Compound  Symmetry  System  Functional  Result  observed
BaPb2S3  P-3m1  -  GGA-PBEsol  mass density 6.461 g/cm3; mean nearest-neighbour distance 3.009 Å; cell length a 4.288 Å; lattice parameter c 10.46 Å; average Pb-site bond length (6 nearest neighbors) 2.992 Å  -
Ni2AuAg  C2/m  spins ferromagnetic  GGA-PBEsol  near-Fermi-level density of states (DOS, window half-width ≈ 0.4 eV) 1.061 states/eV per atom; spin polarization around the Fermi energy -44.50 %; largest local spin magnetic moment μ_spin 0.400 Bohr magnetons  -
Sn4Hf3GeN8  Pm  -0.5% isotropic strain within the (100) plane  DFT-LDA  atomic volume 15.4 Å3/atom  -
WSSe  R3m  -0.75% biaxial strain in the (0001) plane  GGA-PBE  calculated minimum direct band gap 1.937 eV  WSSe (alloy, P63/mmc): optical gap 1.77 eV (1 layer, micro-photoluminescence peak)
W3Ag  R-3m  -  MACE-MPA-0 (machine-learned potential)  atomic volume 16.0 Å3/atom  -
Ag2CdSiSe4  Aem2  -  GGA-PBEsol  atomic volume 25.0 Å3/atom  -
Co3NiSi4  P21  +4.5% biaxial strain in the (100) plane  GGA-PBE  distance from cobalt to the furthest atom in its first coordination sphere 2.876 Å; relative change in the (100) interplanar spacing -3.232 %  -
TiMoS4  P2/m  +1% biaxial strain in the (001) plane  PBE+D3(BJ)  near-Fermi-level density of states (DOS, window half-width ≈ 0.2 eV) 0.568 states/eV per atom; strain energy 1.772 meV/atom; half-trace of the in-plane stress tensor (compression negative) 1.690 GPa  -
NbSnS2Se2  Cm  -  r²SCAN+D3(BJ)  near-Fermi-level density of states (DOS, window half-width ≈ 0.2 eV) 0.412 states/eV per atom  -
NaBaNbBiO6  F-43m  -  DFT-LDA  calculated band gap 0.00 eV  -
Li2HfF6  P-31m  -  GGA-PBEsol  calculated band gap 7.64 eV  -
CuZn3O4  Pm  -  MACE-MPA-0 (machine-learned potential)  B_0 125 GPa  -